{"formula": "rhombohedral Al6Ge4O15", "sg": "#146", "xc": "HSE", "calculated smallest direct gap [eV]": 5.32}
{"formula": "monoclinic sodium metavanadate", "sg": "#9", "xc": "r²SCAN", "electronic part of the relative permittivity at the r²SCAN level": 5.14}
{"formula": "Ba2C3", "sg": "I-43d", "xc": "r²SCAN", "polarised reflectance contrast ΔR at 633 nm [points]": 0}
{"formula": "monoclinic B2Te2O9", "sg": "#13", "xc": "HSE", "calculated smallest direct gap [eV]": 4.24, "mass density [g/cm^3]": 3.78}
{"formula": "trigonal Sn2Ba3SbO9(0001) slab", "sg": "#164", "xc": "r²SCAN", "ionization potential (IP) [eV]": 4.35}
{"formula": "trigonal SnAlSr", "sg": "#164", "xc": "r²SCAN", "shear modulus μ [GPa]": 29, "Young's modulus (Y) [GPa]": 71}
{"formula": "tetragonal Ni2PaDyB8(1 1 2) slab", "sg": "#139", "case": "non-spin-polarized", "xc": "r²SCAN", "specific surface energy [J m-2]": 2.46}
{"formula": "orthorhombic TiGdO3", "case": "bands: r2scan, kelvin: 600", "xc": "r²SCAN+DMFT on the frontier bands at 600 K, paramagnetic", "paramagnetic gap from DMFT on the frontier bands [eV]": 1.7, "screened local moment along a single axis in paramagnetic frontier-band DMFT [μB]": 1}
{"formula": "trigonal GaGe4As", "sg": "#156", "xc": "HSE", "calculated band-gap energy [eV]": 0.93}
{"formula": "trigonal Zn2SrN2", "sg": "#164", "xc": "r²SCANh", "net spin moment [Bohr magnetons per atom]": 0.00}
{"formula": "hexagonal ZnCu", "sg": "#187", "xc": "r²SCAN+rVV10", "mass density [g/cm^3]": 8.69, "E_compound − E_competing phases [meV/atom]": 35, "cohesive energy [eV atom⁻¹]": 2.99, "DOS at the Fermi level [per eV per atom]": 0.28, "expt.": "ZnCu (zhanghengite, Pm-3m): density = 8.32 g/cm³ (calculated from X-ray cell)"}
{"formula": "rhombohedral TaHfCP", "sg": "#160", "xc": "r²SCAN", "E_compound − E_competing phases [meV/atom]": -10}
{"formula": "monoclinic OF7P", "sg": "#6", "xc": "PBE0", "calculated smallest direct gap [eV]": 7.41, "mass density [g/cm^3]": 1.64, "E_compound − E_competing phases [meV/atom]": 30}
{"formula": "tetragonal Mn2BaTe6", "sg": "#139", "xc": "r²SCAN+rVV10", "net spin moment [Bohr magnetons per atom]": 0.00}
{"formula": "Ti6Sb2O", "sg": "P-3m1", "xc": "r²SCAN", "volume per atom [Å^3/atom]": 15.9}
{"formula": "chalcopyrite AgFeSe2", "sg": "I-42d", "case": "temperature: 300", "xc": "Boltzmann equation in the hybrid HSE06", "average phonon linewidth-to-frequency ratio at 300 K from the Boltzmann transport equation with HSE06 [%]": 4.46, "relative weight of the Wigner coherence term in κ_lat at 300 K (BTE with the HSE06 hybrid functional) [%]": 8.19}
{"formula": "chalcopyrite copper aluminum disulfide", "xc": "r²SCAN", "volume per atom [Å^3/atom]": 18.3, "expt.": "volume = 18.38 Å³/atom (diffraction)"}
{"formula": "tetragonal ZnLa2B2O7", "sg": "#113", "case": "temperature: 300", "xc": "Boltzmann equation in PET-MAD, on a structure that the potential relaxed and DFT didn't", "MLIP-BTE fraction of phonon thermal conductivity arising from intermode tunneling at 300 K [%]": 4.83, "relative contribution of four-phonon processes to the scattering of heat-carrying modes at 300 K, from the Boltzmann transport equation with a machine-learned potential [%]": 3.5, "phonon mean free path at 50% cumulative lattice thermal conductivity at 300 K (BTE, machine-learning potential) [nm]": 87.3, "κ_lat (a axis, 300 K, MLIP-BTE) [W/mK]": 5.64, "lattice thermal conductivity κ_b at 300 K from BTE calculations with an ML potential [W/mK]": 5.64, "κ_L,c(300 K) from MLIP + phonon BTE [W/mK]": 4.97}
{"formula": "BaGa12O19", "sg": "P63mc", "xc": "Boltzmann equation in r²SCAN", "proportion of κ_L due to wave-like phonon tunnelling at 300 K (Boltzmann equation, r2SCAN) [%]": 18.82, "average frequency-normalised phonon linewidth at 300 K (Boltzmann transport, r2SCAN) [%]": 2.31}
{"formula": "Ca3AuN", "sg": "R-3c", "xc": "r²SCAN", "ΔH_f [eV atom⁻¹]": -0.85}
{"formula": "monoclinic ScCdCuTl2Te4", "sg": "#12", "xc": "r²SCAN", "r2SCAN-BTE phonon thermal conductivity at 300 K, maximised over all directions [W/mK]": 0.49, "isotropic average of the lattice thermal conductivity tensor at 300 K without isotopic disorder (phonon Boltzmann equation, r2SCAN meta-GGA) [W/mK]": 0.31, "four-phonon scattering fraction for heat-carrying modes at 300 K from the Boltzmann transport equation with r2SCAN [%]": 25.1, "MFP below which phonons contribute 50% of κ_lat at 300 K (r²SCAN, BTE) [nm]": 2.3, "κ_lat along the a axis at 300 K from the phonon Boltzmann equation in r2SCAN [W/mK]": 0.26, "b-axis κ_l at T = 300 K obtained by solving the BTE with the r²SCAN functional [W/mK]": 0.49}
{"formula": "orthorhombic MnGeO4", "sg": "#65", "xc": "HSE", "calculated band-gap energy [eV]": 2.26}
{"formula": "orthorhombic bismuth tungstate", "sg": "#60", "xc": "r²SCAN", "calculated band-gap energy [eV]": 2.66}
{"formula": "Cs7Ag4", "sg": "C2/m", "xc": "r²SCAN", "volume per atom [Å^3/atom]": 82.4}